| Formula | Space group | Case | Functional | Remark | Result | measured |
|---|---|---|---|---|---|---|
| CPb2O6 | C2 | - | mBJ | - | calculated direct band gap 1.290 eV | - |
| Ce3ZrO8 | C2/m | at 20 GPa | PBEsol | - | lowest optical-branch frequency at the BZ center (negative for an imaginary mode) 120.7 1/cm | - |
| CuAu-I Ga0.5Al0.5As | - | -3% axial strain in the [100] direction | r2SCAN+D4 | - | harmonic mean of the directional hole effective masses 0.202 m0; E_strained − E_unstrained 8.174 meV/atom; applied uniaxial stress (σ > 0 for tension) -3.923 GPa | - |
| ordered Hf0.5Zr0.5TaSe4 | P2/m | - | r2SCAN+D3(BJ) | - | volume per atom 23 Å³/atom | - |
| ordered AlSb0.5As0.5 | P-4m2 | - | SevenNet-l3i5 (machine-learned potential) | - | elastic modulus C44 27.44 GPa; Poisson's ratio νH in the Hill approximation 0.328; Vickers hardness (empirical model) 3.434 GPa; polycrystalline longitudinal sound velocity 4.818 km/s; shear sound speed (polycrystalline) 2.439 km/s; θD from elastic constants 270.6 K | - |
| cubic zinc telluride | - | under biaxial strain of +3.6% in the (001) plane | PBE | - | volume per atom 30 Å³/atom | unstrained ZnTe (F-43m): volume = 28.22 Å³/atom (diffraction) |
| In2B2N3As | Cm | - | PBE | - | mean distance between the arsenic site and the 3 closest atoms 2.150 angstrom | - |
| Sn2PdAg5 | Pmm2 | - | r2SCAN | - | formation enthalpy -0.1 eV per atom | - |
| SiC3 | P-6m2 | - | HSE06 | doubtful: the step to a band edge, which was taken from another method's bands, may not hold here | calculated E_gap 0.0 eV | - |
| Cr4AlCuS8 | F-43m | at 12 GPa | PBE | - | unit-cell parameter a 9.625 angstrom; ρ_calc 4.134 g/cm^3; mean distance to the closest neighbouring atom 2.236 angstrom; distance from sulfur to the closest atom in its first coordination shell 2.202 angstrom; longest S bond length in the first coordination shell 2.367 angstrom; volume strain εV -9.803 % | Cr4AlCuS8 (F-43m) at ambient pressure: a = 9.941 Å (300 K, synchrotron powder XRD) |
| beta-quartz GeO2 | P6222 | - | PET-OMAD-S+D3(BJ) (machine-learned potential) | - | volume per atom 16 Å³/atom | GeO2 (P42/mnm): volume = 9.22 Å³/atom (diffraction) |
| Hf3As4 | I-43d | - | PET-OMat-S (machine-learned potential) | - | volume per atom 19 Å³/atom | - |
| Cd4Hg4S7Se | Pm | - | RPBE | - | volume per atom 27 Å³/atom | - |
| tungsten trioxide | Cmcm | -3% axial strain in the [100] direction | PBE | doubtful | mean distance to the closest neighbouring atom 1.811 angstrom; distance from oxygen to the closest atom in its first coordination shell 1.779 angstrom | - |
| AgIn | P-6m2 | +1.5% biaxial strain in the (0001) plane | PBE | doubtful | E_strained − E_unstrained 2.180 meV/atom | - |
| AuLiNa6S4 | C2/m | - | PBE | - | volume per atom 24 Å³/atom | - |
| HfSiO4 | P2 | - | SCAN | - | calculated direct band gap 5.136 eV | - |
| Zn6S2Se3Te | P3m1 | under +1.5% shear between [0001] and [1-100] | PBEsol | doubtful: the gap is so narrow that the bands may be inverted | harmonic mean of the directional hole effective masses 0.271 m0 | - |
| rock-salt tin monosulfide | Fm-3m | - | PBEsol | - | volume per atom 24 Å³/atom | volume = 24.39 Å³/atom (diffraction) |
| Ru3HgC | Pm-3m | - | PBE | doubtful | spin polarization near the Fermi level -28.36 %; largest atomic spin magnetic moment 0.210 Bohr magnetons | - |
| ordered Sc0.5Al0.5N | Pm | - | PBE | - | harmonic mean of the directional hole effective masses 0.470 m0 | - |
| ordered InTe0.5Se0.25S0.25 | P3m1 | - | SCAN | doubtful: the gap is so narrow that the bands may be inverted | harmonic mean of the directional hole effective masses 0.180 m0 | - |
| Mo3ReSe8 | Imm2 | - | PBEsol | - | calculated E_gap 0.0 eV | - |
| Ni2LaP2 | I4/mmm | +2% axial strain in the [110] direction | PBE | - | density of states within about 0.2 eV of the Fermi energy 0.391 states/eV per atom; E_strained − E_unstrained 2.841 meV/atom; applied uniaxial stress (σ > 0 for tension) 2.936 GPa | - |